Al2InP3 in Imm2, orthorhombic, +2.4% (001) biaxial strain, out-of-plane dimension fixed / PBEsol / strain energy per atom 13.15 meV per atom / half-trace of the in-plane stress tensor (compression negative) 3.878 GPa
Ba3BrPbSbSe2 in Immm, orthorhombic / LDA (remark: doubtful: it includes the strain energy of another functional's geometry) / formation energy referenced to the I4/mmm phases of Ba4SbSe2Br and Pb4SbSe2Br 10.92 meV per atom
Al2GaN4Sc in Cmmm, orthorhombic / RPA@r2SCAN / heat of formation -1.19 eV atom⁻¹
AlCaCl6In in P312, trigonal / PBEsol / Voigt–Reuss–Hill shear modulus 6.81 GPa / Hill Young's modulus E_H 18.33 GPa / C11 38.43 GPa / C12 23.84 GPa / C13 13.81 GPa / C33 18.39 GPa
BiLaO2Se in P2_1/m, monoclinic, [001] axis strained uniaxially by +3% / r2SCAN+D3(BJ) / calculated direct gap E_g,dir 2.791 eV
CaMg2NAs in P4/mmm / MS2 (remark: doubtful: the gap is so narrow that the bands may be inverted) / reciprocal of the direction-averaged inverse hole effective mass 0.067 m0
CdPb2S3 in Immm, orthorhombic, +4.5% (001) biaxial strain, out-of-plane dimension fixed / PET-MAD-S 1.6 (machine-learned potential) / lowest zone-center optical phonon frequency (negative if imaginary) -83.74 cm⁻¹
S2Ta in Cm, monoclinic / r2SCAN+D3(BJ) / a 5.747 Å / length of lattice vector b 3.318 Å / unit-cell edge length c 6.405 Å / mass per unit volume 6.984 g/cm^3 / average nearest-neighbor distance 2.466 Å / mean interatomic distance between tantalum and its 6 nearest neighbouring atoms 2.466 Å; vs experiment: S2Ta (phase not stated): density = 6.86 g/cm³
Ge5S5SnTe in P3m1, trigonal, -3.6% (0001) biaxial strain, out-of-plane dimension fixed / rVV10 / average nearest-neighbor distance 2.601 Å / smallest first-neighbour distance of tin 2.992 Å / first-shell Sn bond distance (max.) 2.992 Å
Cd2Y in Fd-3m, cubic / LDA / average volume per atom 22.2 Å3/atom; vs experiment: Cd2Y (P-3m1): volume = 24.09 Å³/atom (diffraction)
ScTi2Zn6 in P6/mmm, hexagonal / HSE06 / density of states within about 0.2 eV of the Fermi energy 0.503 states/eV per atom
SSeZn2 in P6_3mc, hexagonal / r2SCAN (remark: without LO-TO splitting) / ω_max(Γ) 334 cm⁻¹